Computed values

crystal	space group	case	theory	result	observed
MoN3Ti2	Immm	-	GGA-PBEsol	unit-cell parameter a 2.961 Å; b-axis length 4.230 Å; c-axis lattice parameter 9.077 Å; density 6.826 g/cc; mean distance to the closest neighbouring atom 2.090 Å	-
ordered GaAs0.2Sb0.8	I-4m2	+2% (110) biaxial strain	GGA-PBE	unit-cell parameter a 4.347 Å; c-axis lattice parameter 31.11 Å; density 5.149 g/cc; mean distance to the closest neighbouring atom 2.662 Å; minimum first-shell coordination distance d_min of Ga 2.583 Å; maximum first-shell Ga–neighbour separation r_max 2.697 Å	-
HfN8Si5	Pm	+1.2% (001) biaxial strain	GGA-PBEsol	unit-cell parameter a 7.865 Å; b-axis length 3.022 Å; c-axis lattice parameter 7.785 Å; density 4.410 g/cc; mean distance to the closest neighbouring atom 1.758 Å; minimum first-shell coordination distance d_min of N 1.691 Å	-
rhombohedral Bi2Se3	R-3m	-	PBE+D3(BJ)	unit-cell parameter a 4.148 Å; c-axis lattice parameter 28.36 Å; density 7.721 g/cc; mean distance to the closest neighbouring atom 2.906 Å	a = 4.129, c = 28.6 Å (C33), density = 7.51 g/cm³ (298 K)
C2CuO6Sb	R-3	P = 4.5 GPa	GGA-PBEsol	unit-cell parameter a 4.851 Å; c-axis lattice parameter 15.54 Å; density 4.804 g/cc; mean distance to the closest neighbouring atom 1.481 Å; minimum first-shell coordination distance d_min of Sb 2.299 Å; maximum first-shell Sb–neighbour separation r_max 2.299 Å	-
VSe2	-	sheet	GGA-PBE	unit-cell parameter a 3.353 Å; mean distance to the closest neighbouring atom 2.498 Å; height difference Δz between the highest and lowest atoms 3.156 Å	-
Sc2Sb2S3Te3	-	sheet	GGA-PBEsol	unit-cell parameter a 3.924 Å; b-axis length 7.035 Å; mean distance to the closest neighbouring atom 2.643 Å; height difference Δz between the highest and lowest atoms 7.163 Å	-
InO6Ti3	R3	-	GGA-PBEsol	unit-cell parameter a 5.204 Å; c-axis lattice parameter 14.04 Å; density 5.361 g/cc; mean distance to the closest neighbouring atom 2.001 Å	-
Ag2Al2CuIr	P-4m2	P = 12 GPa	GGA-PBEsol	unit-cell parameter a 4.231 Å; c-axis lattice parameter 5.380 Å; density 9.059 g/cc; mean distance to the closest neighbouring atom 2.427 Å; minimum first-shell coordination distance d_min of Ag 2.409 Å; maximum first-shell Ag–neighbour separation r_max 2.767 Å	-
CuNi2Sn	Fm-3m	-2.4% strain applied along the [111] axis	GGA-PBE	unit-cell parameter a 5.970 Å; density 9.360 g/cc; mean distance to the closest neighbouring atom 2.525 Å; minimum first-shell coordination distance d_min of Cu 2.518 Å; maximum first-shell Cu–neighbour separation r_max 2.607 Å; mean strain normal to the load axis 0.604 %	unstrained CuNi2Sn (Fm-3m): a = 5.932 Å (diffraction)
LiCa4GaAs4	Cm	+0.8% uniaxial strain along [001]	GGA-PBE	unit-cell parameter a 15.99 Å; b-axis length 4.232 Å; c-axis lattice parameter 7.284 Å; density 3.616 g/cc; mean distance to the closest neighbouring atom 2.685 Å; minimum first-shell coordination distance d_min of As 2.476 Å	-
MgPd6Au	P4/mmm	-	GGA-PBEsol	unit-cell parameter a 3.909 Å; c-axis lattice parameter 7.847 Å; density 11.91 g/cc; mean distance to the closest neighbouring atom 2.756 Å; minimum first-shell coordination distance d_min of Pd 2.753 Å; maximum first-shell Pd–neighbour separation r_max 2.786 Å	-